* NaSrP (P-62m): DFT-PBEsol volume 24.7 Å³/atom
* bismuth (Bi) (P63/mmc): DFT-PBEsol volume 30.0 Å³/atom; vs experiment: Bi (R-3m): volume 34.99 Å³/atom (4 K, diffraction)